First-principles data

[HSE06 hybrid DFT] D023 Pd3In: volume = 16 Å³ per atom
[rigid-ion Morse (force field)] ZrGeO4 (space group No. 31) (remark: without LO-TO splitting): top optical phonon = 958 cm⁻¹ [experiment: ZrGeO4 (I41/a): highest zone-centre phonon = 802 cm⁻¹ (powder, Raman spectroscopy)]
[DFT (PBEsol)] Rb4Na2PAs (space group No. 187): energy of formation = -0.3 eV per atom
[DFT (PBEsol)] Rb4Pd2As3P (space group No. 6): volume = 29 Å³ per atom
[r2SCAN+D3(BJ)-ATM] RuBiSe (space group No. 14) (remark: doubtful: it includes the strain energy of another functional's geometry): energy of formation = -0.3 eV per atom
[PET-MAD-S 1.6 (machine-learned potential)] Nb3V2Cr (space group No. 65), +3.6% biaxial strain in the (001) plane, other dimensions held: energy relative to the unstrained cell = 39.86 meV/atom, mean in-plane stress, positive in tension = 10.96 GPa
[mBJ] ZnAsS3 (space group No. 12), +1.5% biaxial strain in the (001) plane: calculated smallest direct gap = 2.590 eV
[HSE06 hybrid DFT] AlB6N4P3 (space group No. 160), +3% biaxial strain in the (0001) plane: calculated smallest direct gap = 1.710 eV, energy relative to the unstrained cell = 25.88 meV/atom, mean in-plane stress, positive in tension = 14.50 GPa
[MACE-MPA-0 (machine-learned potential)] Ca2Pt3Sb (space group R-3m): lowest optical phonon at the zone centre (negative if imaginary) = 52.51 cm⁻¹
[SOGGA] Ba2MgZnAl (space group No. 8): density of states within about 0.4 eV of the Fermi level = 0.750 states/eV per atom, energy of mixing from Ba2Zn2Al and Ba2Mg2Al in the Immm structure = 10.79 meV/atom
[LC-ωPBE] Fr5CuO2Po (space group No. 123), +1.5% uniaxial strain along [110]: calculated smallest direct gap = 6.046 eV
[r2SCAN+rVV10] Sn2As2Te5 (space group No. 164), +2% biaxial strain in the (0001) plane: lattice constant a = 4.312 Å, lattice constant c = 16.86 Å, density = 6.272 g/cm³, mean distance to the nearest neighbour = 2.998 Å, shortest distance from Te to its first shell of neighbours = 2.871 Å, longest distance from Te to its first shell of neighbours = 3.147 Å
[DFT (PBEsol)] MgYCu2Si2 (space group No. 164): lowest optical phonon at the zone centre (negative if imaginary) = 96.50 cm⁻¹, resistivity from phonons at 300 K (in the basal plane) = 21.64 μΩ cm, resistivity from phonons at 300 K (along c) = 20.86 μΩ cm, electron-phonon coupling constant λ = 0.428, electrons' mean free path at 300 K = 7.571 nm
[r2SCAN meta-GGA] W2N (space group No. 194), +4.5% biaxial strain in the (10-10) plane, other dimensions held: lowest optical phonon at the zone centre (negative if imaginary) = 43.14 cm⁻¹
[r2SCAN meta-GGA] YCoNiB2 (space group No. 119): volume = 12 Å³ per atom
[SevenNet-l3i5 (machine-learned potential)] Ca3Al2GaSi2NbO14 (space group No. 5): volume = 12 Å³ per atom
[HSE06 hybrid DFT] Zr2V3Mn (space group No. 166): energy of formation = 0.2 eV per atom
[r2SCAN+rVV10] MgZn3Zr4Rh4 (space group No. 107): density of states within about 0.4 eV of the Fermi level = 0.581 states/eV per atom
[MACE-MPA-0 (machine-learned potential)] Zr3CoPtNiAl3 (space group No. 174): lowest optical phonon at the zone centre (negative if imaginary) = 99.24 cm⁻¹
[HSE06 hybrid DFT] YBi3O2S4 (space group No. 8): calculated band gap = 2.2 eV
[r2SCAN meta-GGA] TaCu2In (space group No. 225), +2% biaxial strain in the (110) plane: density of states within about 0.2 eV of the Fermi level = 0.443 states/eV per atom, mean Fermi velocity = 3.866 10⁵ m/s, energy relative to the unstrained cell = 8.266 meV/atom, mean in-plane stress, positive in tension = 4.317 GPa
[WC] TaNbWC3 (space group No. 42): density of states within about 0.4 eV of the Fermi level = 0.396 states/eV per atom
[r2SCAN meta-GGA] La3Y2Si2O12 (space group No. 12): mean distance from Y to its 6 nearest neighbours = 2.313 Å, mean distance from La to its 6 nearest neighbours = 2.430 Å
[DFT (PBEsol)] Mg3Zn3S4Se2 (space group P4mm) (remark: doubtful: the gap is so narrow that the bands may be inverted): hole mass (harmonic mean over directions) = 0.536 m_e